Within DFT (r2SCAN), InAl2GaBAs5 (Cm) (+1% biaxial strain in the (001) plane) is found to have a strain-induced change in total energy of 1.834 meV/atom and a mean in-plane normal stress in the tension-positive convention of 1.328 GPa.

monoclinic silver carbonate (under biaxial strain of +0.75% in the (010) plane) was studied in PET-OMat-S+D3(BJ) (machine-learned potential) (remark: without LO-TO splitting), where its highest Γ-point phonon frequency equals 1481 1/cm.

CaCu₂SiS₄ (I4̄2m, No. 121) was studied in PET-OMAD-S (machine-learned potential), where its compression modulus equals 64 GPa.

CsO₃Cl (P2₁/m, No. 11) was studied in vdW-DF-C09 (remark: doubtful: it relaxed to a cell whose proportions differ from the given one's by over 8%), where its atomic volume equals 19 A^3/atom. As measured, CsO3Cl (R3m) has a volume of 19.67 Å³/atom (298 K, diffraction).

MgSiSb₂ (Cm, No. 8) was studied in PET-MAD-S 1.6 (machine-learned potential), where its atomic volume equals 30 A^3/atom.

Within TASK, HfSi₂GeO₈ (Immm, No. 71) is found to have a computed direct band gap of 4.302 eV.

PtSeS (P3m1, No. 156) was studied in rVV10, where its N(E) within ~0.4 eV of E_F equals 0.219 states/eV per atom, its highest zone-center phonon frequency of the computed cell equals 293.9 1/cm and its formation energy referenced to the P3̄m1 phases of PtS₂ and PtSe₂ equals 10.65 meV/atom.

Zr₂AgZn₆ (P6/mmm, No. 191) was studied in DFT-PBEsol, where its formation energy equals -0.2 eV/atom.

TaPd (P4/mmm, No. 123) was studied in DFT (r2SCAN), where its wavenumber of the lowest-lying optical phonon at the Brillouin zone centre (negative if imaginary) equals 126.2 1/cm.

AgYTe₂ (R3m, No. 160) was studied in hybrid DFT (HSE06), where its computed energy gap equals 1.3 eV.

Ti6HfNb2In3 (Cmmm) was studied in HSE12+SOC, where its computed energy gap equals 0.0 eV.

Within r2SCAN+SOC, AgNi (Pm3̄m, No. 221) is found to have a N(E) within ~0.2 eV of E_F of 1.239 states/eV per atom, a highest spin moment of any atom of 0.378 Bohr magnetons and a maximum on-site orbital magnetic moment (absolute value) of 0.048 Bohr magnetons.

MnIrGa (I4mm) was studied in OFR2 (remark: not the ground state), where its N(E) within ~0.2 eV of E_F equals 0.631 states/eV per atom, its average Fermi velocity equals 3.139 10⁵ m/s, its spin polarization near E_F equals 48.61 % and its highest spin moment of any atom equals 1.502 Bohr magnetons.

Within PET-OMat-S (machine-learned potential), Ca₄Cu₃AuGa₂ (Cm, No. 8) is found to have a transverse sound velocity v_t of the polycrystalline aggregate of 1.961 km s⁻¹ and a Debye temperature from elastic constants of 234.7 K.

WCo₂Ni (P4/mmm, No. 123) (at the lattice parameters of TiCo₂Ni) was studied in WC, where its N(E) within ~0.2 eV of E_F equals 0.660 states/eV per atom, its average Fermi velocity equals 2.317 10⁵ m/s and its highest spin moment of any atom equals 0.000 Bohr magnetons.

AgCuAl₆ (Fm3̄m, No. 225) was studied in DFT (r2SCAN), where its compression modulus equals 100 GPa.

Within hybrid DFT (HSE06), CdPtF₆ (R3̄, No. 148) is found to have a formation energy of -1.8 eV/atom.

Ba₂CaSe₃ (P3̄m1, No. 164) was studied in PBEsol on HSE06 bands+SOC, where its electron mobility (directional average, 300 K) equals 43.53 cm²/(V s), its basal-plane electron mobility at room temperature equals 43.63 cm²/(V s) and its mobility of electrons parallel to the c axis at room temperature equals 43.33 cm²/(V s).

RuRh₃ (Pmmm, No. 47) was studied in PET-OMAD-S (machine-learned potential), where its compression modulus equals 288 GPa.

Hf₂TiSSe₅ (Cm, No. 8) (external pressure of 3 GPa) was studied in optB88-vdW, where its atomic volume equals 23 A^3/atom.

Within DFT-PBEsol, Ga3Al2As3P2 (Cm) (+1.5% shear strain between [001] and [010]) is found to have a computed direct band gap of 1.273 eV.

Within DFT-PBEsol, CaHfN₂ (I4₁/amd, No. 141) is found to have an atomic volume of 13 A^3/atom.

Within DFT-PBEsol, Ba2SrF6 (Immm) is found to have a static relative permittivity of 8.

K2SnPbF6 (Pm) was studied in EV93 (remark: doubtful), where its harmonic mean of the directional hole effective masses equals 2.658 mₑ.

InAl3N4 (Amm2) was studied in hybrid DFT (HSE06), where its computed energy gap equals 3.2 eV.

K2ThI6 (P-31m) was studied in rVV10, where its compression modulus equals 9 GPa.

Within DFT (r2SCAN), Mg₂La₃In (P4/mmm, No. 123) is found to have a polarization-averaged intraband plasma energy of 3.085 eV, a bare in-plane plasma frequency ω_p,ab of 2.966 eV, an intraband plasma frequency ω_p (E ∥ c) of 3.311 eV, a direction-averaged ρλ of 17.12 10⁻¹⁶ Ω m², an ab-plane ρ × λ of 17.36 10⁻¹⁶ Ω m² and a c-axis resistivity–mean free path product of 16.66 10⁻¹⁶ Ω m².

SrInAlTe4 (P4/nbm) was studied in PET-MAD-S 1.6 (machine-learned potential), where its single-crystal elastic constant C44 equals 14.55 GPa, its polycrystalline Poisson's ratio ν (Hill average) equals 0.256, its polycrystalline longitudinal elastic wave velocity v_l equals 3.003 km s⁻¹, its transverse sound velocity v_t of the polycrystalline aggregate equals 1.719 km s⁻¹ and its Debye temperature from elastic constants equals 173.0 K.

BaCaLa2Au (P4/mmm) was studied in LAK (remark: doubtful: it includes the strain energy of another functional's geometry), where its formation energy equals -0.3 eV/atom.

D022 VPt₃ (+3% (100) biaxial strain, out-of-plane dimension fixed) was studied in DFT (LDA), where its total magnetic moment per atom equals 0.1 μB/atom. Experimentally, unstrained VPt3 (I4/mmm) has a saturation moment per atom of 0.025 μB (4.2 K, high-field magnetization to 150 kOe).

Rb₃AgI₄ (Cmmm, No. 65) was studied in DFT-PBEsol, where its atomic volume equals 43 A^3/atom.

Within DFT-PBEsol, WC-type niobium nitride is found to have a lattice parameter along the a axis of 2.935 angstrom, a cell parameter along the c axis of 2.857 angstrom, a mass density of 8.331 g cm⁻³, a mean distance to the closest neighbouring atom of 2.216 angstrom, a shortest N–neighbor distance in the first coordination shell of 2.216 angstrom and a maximum distance from N to its first-shell neighbors of 2.216 angstrom. Experiment gives it a = 2.94, c = 2.79 Å (diffraction). Experiment gives NbN (hexagonal) a density of 8.43 g/cm³.